Within Boltzmann equation in PET-MAD, on a structure that the potential relaxed and DFT didn't, BiThNSe2 (space group P4/nmm) (temperature: 300) is found to have a mean phonon thermal conductivity κ_ph at 300 K from the Peierls-Boltzmann equation with a learned interatomic potential of 3.47 W m⁻¹ K⁻¹, a lattice thermal conductivity (LTC) along the highest-LTC direction, MLFF-based BTE, 300 K of 4.92 W m⁻¹ K⁻¹, a smallest principal value of the MLIP-based BTE lattice thermal conductivity tensor at 300 K of 0.57 W m⁻¹ K⁻¹, an anisotropy factor κ_lat(max)/κ_lat(min) at T = 300 K from the BTE with MLIP force constants of 8.64, a direction-averaged LTC in the isotopically pure limit at 300 K (MLP-based phonon BTE) of 3.50 W m⁻¹ K⁻¹ and an average phonon linewidth-to-frequency ratio at 300 K from the Boltzmann transport equation with a machine-learned interatomic potential of 3.19 %.

monoclinic CuGe2P3 (space group Cc, No. 9) was studied in r²SCAN, where its crystallographic density D_x equals 4.37 g/cm³, its E_hull (compound itself excluded from the hull) equals -37 meV atom⁻¹ and its cohesive energy equals 3.78 eV atom⁻¹. When CuGe2P3 (phase not stated) is measured, the density is 4.318 g/cm³.

Within r²SCAN, RaIn4Se7 (space group Pmn21) is found to have a shear modulus of elasticity of 9 GPa and a Young's modulus E of 25 GPa.

A (101) slab of defect chalcopyrite HgAl2Te4 (another cut) was studied in r2SCAN+rVV10, where its surface energy per unit area equals 0.47 J/m2.

Within r2SCAN+rVV10, monoclinic BiSbTe3 (space group P2/m, No. 10) is found to have a crystallographic density D_x of 6.94 g/cm³, an E_hull (compound itself excluded from the hull) of 0 meV atom⁻¹ and a cohesive energy of 2.75 eV atom⁻¹.

Within HSE06+D3, orthorhombic Sm2Te3 (samarium sesquitelluride) (space group Pnma, No. 62) (remark: 4f levels left out) is found to have a calculated energy gap of 0.20 eV. In the lab, it shows a band gap of 0.7 eV.

Within r²SCAN, tetragonal TaNi2B2 (space group I4/mmm, No. 139) (remark: the magnetic order is undecided) is found to have a site magnetic moment (max.) of 0.16 μB, a volume magnetization μ_0M of 0.00 T, an absolute value of the spin polarization at E_F of 0.00 % and an energy advantage of parallel spin alignment over the best alternative arrangement of -1 meV per magnetic atom.

Within r²SCAN, monoclinic AgCuF5 (space group C2/c, No. 15) is found to have a magnetic moment per atom of 0.00 Bohr magnetons per atom.

A (331) slab of fluorite-type copper dialuminide was studied in r²SCAN, where its surface energy per unit area equals 1.48 J/m2.

tetragonal Tb2Rh5P2 (space group P4/mmm, No. 123) was studied in r²SCAN (remark: 4f moments left out), where its magnetic moment per atom equals 0.00 Bohr magnetons per atom.

tetragonal Ca2BiO (space group I4/mcm, No. 140) was studied in rev-vdW-DF2, where its DOS at the Fermi level equals 0.124 per eV per atom.

Within HSE, monoclinic NaBaTiNbO6 (space group Cm, No. 8) is found to have a calculated energy gap of 3.68 eV.

orthorhombic VB2O5 (space group Amm2, No. 38) was studied in r2SCAN+U, where its magnetic moment per atom equals 0.00 Bohr magnetons per atom.

Within HSE06+D3, rhombohedral WMo3Se2S6 (space group R3m, No. 160) is found to have a cell volume per atom of 17.2 A^3/atom.

Within r2SCAN+rVV10, a (001) slab of tetragonal LiLuMg18Se16S4 (space group P4/m, No. 83) is found to have a surface energy per unit area of 0.53 J/m2.

A (101) slab of tetragonal LiCrN2 (space group I-42d, No. 122) was studied in r²SCAN, where its surface energy per unit area equals 1.24 J/m2.

The (20-21) surface of Ti3Si (space group P63/mmc) was studied in r²SCAN, where its electron work function equals 4.09 eV.

cubic In4Ge4O13F (space group F-43m, No. 216) was studied in r2SCAN, for the best-conducting or the mean polarisation, where its ħω at interband Im ε = 1 (best-conducting or mean polarization) equals 0.67 eV and its energy of the lowest-lying plasmon mode for the most conducting or the mean polarization equals 1.24 eV.

Li2BeSnTe4 (space group I-42m) was studied in r2SCAN+rVV10, where its shear modulus of elasticity equals 15 GPa and its Young's modulus E equals 38 GPa.

Within r2SCAN, Reuss's bound at 300 K, orthorhombic NaBa3Nd3Si6O20 (space group Ama2, No. 40) is found to have a bulk modulus in the Reuss approximation at T = 300 K from the r2SCAN meta-GGA of 88.1 GPa.

orthorhombic In2GaN3 (space group Cmc21, No. 36) was studied in r2SCAN+rVV10, where its B_0 equals 161 GPa.

Within perturbation theory (r2SCAN), tetragonal In4Ga4GeSiTe8 (space group P-4, No. 81) (temperature: 600, bands: hse06, carriers: electrons, doping: 19) is found to have an ion-clamped dielectric constant passed to AMSET of 10.2.

Within r2SCAN+rVV10, monoclinic PdP2 (palladium diphosphide) (space group C2/c, No. 15) is found to have a crystallographic density D_x of 5.59 g/cm³, an E_hull (compound itself excluded from the hull) of -161 meV atom⁻¹ and a cohesive energy of 4.34 eV atom⁻¹. In the lab, PdP2 (C2/c) shows a density of 5.631 g/cm³ (NiP2 type, calculated from the unit cell).

rhombohedral Cd5SeS4 (space group R3m, No. 160) was studied in HSE06 with spin-orbit coupling where it matters, over all directions, where its conduction-band effective mass equals 0.17 mₑ.

The (21-30) surface of hexagonal ZrO (space group P-62m) was studied in r²SCAN, where its surface energy per unit area equals 2.05 J/m2.

Within r²SCAN, monoclinic Sr4CdSi (space group P21/m, No. 11) is found to have a magnetic moment per atom of 0.00 Bohr magnetons per atom.

Within r²SCAN, cubic Cu4CdZnO8 (space group F-43m, No. 216) is found to have a site magnetic moment (max.) of 1.02 μB, a volume magnetization μ_0M of 0.62 T and an energy advantage of parallel spin alignment over the best alternative arrangement of 6 meV per magnetic atom.

Within Boltzmann equation in PET-MAD, on a structure that the potential relaxed and DFT didn't, tetragonal Be2ZnAs2 (space group P-4m2, No. 115) (temperature: 300) is found to have a coherence fraction κ_C/κ_L at 300 K (MLIP, BTE) of 2.75 %, a four-phonon scattering rate normalized to the total rate for heat-carrying phonons at 300 K (BTE with MLP force constants) of 15.8 %, a thermal-conductivity-weighted median phonon mean free path at 300 K from the BTE with a machine-learning interatomic potential of 17.6 nm, a BTE-calculated a-axis lattice thermal conductivity κ_L at T = 300 K using a machine learning potential (MLP) of 6.91 W m⁻¹ K⁻¹, a lattice thermal conductivity κ_b at 300 K from BTE calculations with an ML potential of 6.91 W m⁻¹ K⁻¹ and a lattice thermal conductivity along the c axis at 300 K (BTE, MLIP) of 4.67 W m⁻¹ K⁻¹.

Within r²SCAN, rhombohedral Li2Ni19Si6O32 (space group R3m, No. 160) is found to have an E_form of -1.78 eV atom⁻¹.

rhombohedral Hg6Cd (space group R-3, No. 148) was studied in r²SCAN, where its crystallographic density D_x equals 11.99 g/cm³, its cohesive energy equals 0.55 eV atom⁻¹ and its DOS at the Fermi level equals 0.28 per eV per atom.

Within Boltzmann equation in r2SCAN+rVV10, ZnSb2 (space group P21/c) (temperature: 300) is found to have a κ_l,avg (300 K, phonon BTE, r2SCAN) of 6.63 W m⁻¹ K⁻¹, a lattice thermal conductivity along the least conductive direction at 300 K (BTE, r2SCAN) of 5.50 W m⁻¹ K⁻¹, a r2SCAN Boltzmann-transport lattice thermal conductivity anisotropy (highest/lowest direction) at 300 K of 1.59, an average frequency-normalised phonon linewidth at 300 K (Boltzmann transport, r2SCAN) of 0.99 % and an off-diagonal fraction κ_OD/κ_L at 300 K (BTE, r2SCAN) of 1.70 %.

rhombohedral Tl3GeTe3 (space group R-3, No. 148) (temperature: 600, bands: hse06, carriers: holes, doping: 19) was studied in r2SCAN's bands fitted to HSE06's (with spin-orbit coupling), where its HSE06+SOC band gap of the bands used equals 1.18 eV.